First-principles data

Q: What does optB88-vdW give for Hf2RePt [No. 123]?
A: The volume is 17.9 Å^3/atom.

Q: What does HSE06 give for Ag5Tl3 [No. 12] (lattice fixed to that of Ag5Al3)?
A: The calculated band gap E_g is 0.00 eV.

Task: estimate the rMS-RPBEl result for IrGe [No. 62].
Answer: D(E) averaged from about 0.2 eV below to about 0.2 eV above E_F 0.538 states/eV per atom

Task: estimate the LDA result for MnMoAs2 [No. 31] (parallel spins).
Answer: volume 14.9 Å^3/atom

Q: What does HSE12 give for IrCo5 [P-62m]?
A: The D(E) averaged from about 0.2 eV below to about 0.2 eV above E_F is 0.284 states/eV per atom, the degree of spin polarisation around E_F is -11.09 % and the max. atomic spin moment m_s is 2.383 μ_B.

Task: estimate the HSE06 result for Sr2CuAuIn4 [Amm2].
Answer: enthalpy of formation -0.46 eV/atom

Task: estimate the SG4 result for Ca3Au2Cd2Sb4 [No. 164].
Answer: enthalpy of formation -0.62 eV/atom

When unstrained K2TeBr6 (P21/c) is measured, the optical gap is 2.17 eV (optical).
Q: What does r²SCAN give for cubic potassium hexabromotellurate (uniaxial [001] strain of -1%)?
A: The calculated band gap E_g is 2.05 eV.

Measurements on BiFeO3 (R3c) find a volume of 12.40 Å³/atom (10 K, diffraction).
Task: estimate the r2SCAN+rVV10 result for rhombohedral bismuth ferrite [No. 161].
Answer: volume 12.2 Å^3/atom

Q: What does PBEsol give for Li5MnPt6 [No. 71] (alternating spin-up and spin-down (110) planes)?
A: The total magnetic moment per atom is 0.00 μ_B/atom.

Experiment gives unstrained Ag2Mo2O7 (P-1) a smallest direct gap of 2.71 eV (diffuse reflectance).
Q: What does GW (G0W0@r2SCAN) give for triclinic silver dimolybdate ((100) in-plane biaxial strain of +1%)?
A: The calculated min. direct gap is 3.653 eV.

Task: estimate the EAM (force field) result for Ti3Co4Ag [No. 156].
Answer: Hill-averaged shear modulus G_H 46.82 GPa, Hill Young's modulus E_H 126.2 GPa, C11 198.6 GPa, C12 117.9 GPa, C13 93.44 GPa and C33 238.8 GPa